When monoclinic RuCoNi2Si8 (P2/m) (-3% biaxial strain in the (001) plane) is calculated with GGA-PBE, the lattice constant a is 6.907 Å, the lattice constant b is 3.713 Å, the lattice constant c is 6.564 Å, the density is 5.242 g/cm³, the mean distance to the nearest neighbour is 2.317 Å and the shortest distance from Si to its first shell of neighbours is 2.285 Å. We ran r2SCAN+rVV10 on orthorhombic GaB3N4 (Imm2) (at 3 GPa) and found that its lattice constant a is 2.638 Å, its lattice constant c is 4.733 Å, its density is 3.388 g/cm³, its mean distance to the nearest neighbour is 1.498 Å and its mean distance from the Ga site to its 3 nearest neighbours is 1.701 Å. We ran GGA-PBE on dolomite-type SrB2SnO6 and found that its lattice constant a is 5.000 Å, its lattice constant c is 17.11 Å, its density is 4.357 g/cm³, its mean distance to the nearest neighbour is 1.575 Å, its shortest distance from O to its first shell of neighbours is 1.387 Å and its longest distance from O to its first shell of neighbours is 1.387 Å. Measurements on it find a = 4.941, c = 16.768 Å (diffraction). When monoclinic In3AlB2N6 (Cm) (at 10 GPa) is calculated with r²SCAN, the lattice constant a is 11.91 Å, the lattice constant b is 3.073 Å, the lattice constant c is 7.150 Å, the density is 6.250 g/cm³, the mean distance to the nearest neighbour is 1.723 Å and the shortest distance from N to its first shell of neighbours is 1.485 Å. When hexagonal FeSe (P6_3/mmc) is calculated with GGA-PBE, the lattice constant a is 3.835 Å, the lattice constant c is 5.025 Å, the density is 6.996 g/cm³, the mean distance to the nearest neighbour is 2.529 Å and the shortest distance from Fe to another atom is 2.512 Å. Experimentally, it has a = 3.637, c = 5.958 Å (NiAs type) and a density of 6.7 g/cm³ (hexagonal, 298 K). When orthorhombic SnGeO4 (Pmn2_1) (+0.5% uniaxial strain along [100]) is calculated with GGA-PBE, the lattice constant a is 3.098 Å, the lattice constant b is 9.314 Å, the lattice constant c is 4.622 Å, the density is 6.358 g/cm³, the mean distance to the nearest neighbour is 1.963 Å and the shortest distance from Sn to its first shell of neighbours is 2.041 Å. We ran GGA-PBEsol on Zr4CAs4 (I4/mmm) and found that its lattice constant a is 4.634 Å, its lattice constant c is 21.52 Å, its density is 4.863 g/cm³, its mean distance to the nearest neighbour is 2.501 Å, its shortest distance from As to its first shell of neighbours is 2.587 Å and its longest distance from As to its first shell of neighbours is 2.828 Å. We ran GGA-PBEsol on a nanosheet of WTe2 and found that its lattice constant a is 3.437 Å, its lattice constant b is 6.247 Å, its mean distance to the nearest neighbour is 2.733 Å, its height between the outermost atoms is 4.167 Å, its shortest distance from W to its first shell of neighbours is 2.696 Å and its longest distance from W to its first shell of neighbours is 2.822 Å. We ran r²SCAN on rhombohedral AuAg2PdIn (R3m) (-2.4% biaxial strain in the (0001) plane) and found that its lattice constant a is 2.955 Å, its lattice constant c is 34.78 Å, its density is 12.01 g/cm³, its mean distance to the nearest neighbour is 2.833 Å, its shortest distance from Au to its first shell of neighbours is 2.914 Å and its longest distance from Au to its first shell of neighbours is 2.997 Å. When trigonal HgZnSe2 (P-3m1) is calculated with r2SCAN+D3(BJ), the lattice constant a is 4.243 Å, the lattice constant c is 13.19 Å, the density is 6.848 g/cm³, the mean distance to the nearest neighbour is 2.545 Å and the shortest distance from Hg to another atom is 2.587 Å. When alpha-Si3N4 (+3% biaxial strain in the (0001) plane) is calculated with GGA-PBEsol, the lattice constant a is 8.023 Å, the lattice constant c is 5.561 Å, the density is 3.006 g/cm³, the mean distance to the nearest neighbour is 1.757 Å, the shortest distance from Si to its first shell of neighbours is 1.747 Å and the longest distance from Si to its first shell of neighbours is 1.782 Å. Experiment gives unstrained Si3N4 (α, P31c) a = 7.76, c = 5.62 Å and a density of 3.18 g/cm³ (ceramic, sintered). When TaWC2 (R-3m) (-3% biaxial strain in the (10-10) plane) is calculated with GGA-PBE, the lattice constant a is 3.172 Å, the lattice constant c is 14.85 Å, the density is 15.41 g/cm³, the mean distance to the nearest neighbour is 2.172 Å, the shortest distance from W to its first shell of neighbours is 2.168 Å and the longest distance from W to its first shell of neighbours is 2.203 Å. We ran GGA-PBEsol on rhombohedral LaNi3 (R-3m) (+1% uniaxial strain along [1-100]) and found that its lattice constant a is 4.997 Å, its lattice constant c is 24.58 Å, its density is 8.920 g/cm³, its mean distance to the nearest neighbour is 2.551 Å, its shortest distance from Ni to its first shell of neighbours is 2.433 Å and its longest distance from Ni to its first shell of neighbours is 2.559 Å. When unstrained LaNi3 (R-3m) is measured, a = 5.084, c = 25.106 Å. When RbTlV2O6 (Pm) is calculated with PBE+U, the lattice constant a is 4.972 Å, the lattice constant b is 3.333 Å, the lattice constant c is 9.947 Å and the β of the conventional cell is 91.40 °. We ran GGA-PBE on orthorhombic Ta2Nb2C2TeS (Pmm2) (+2% uniaxial strain along [010]) and found that its lattice constant a is 3.101 Å, its lattice constant b is 3.300 Å, its lattice constant c is 11.76 Å, its density is 10.09 g/cm³, its mean distance to the nearest neighbour is 2.394 Å and its shortest distance from C to its first shell of neighbours is 2.245 Å. We ran GGA-PBEsol on cubic K2TeCl6 (at 4 GPa) and found that its lattice constant a is 9.559 Å, its density is 3.183 g/cm³, its mean distance to the nearest neighbour is 2.692 Å, its shortest distance from Te to its first shell of neighbours is 2.495 Å, its longest distance from Te to its first shell of neighbours is 2.495 Å and its change in volume is -14.70 %. When K2TeCl6 (K2PtCl6 type (J1_1), Fm-3m) at ambient pressure is measured, a = 10.16 Å. When K2TeCl6 (phase not stated) at ambient pressure is measured, the density is 2.68 g/cm³.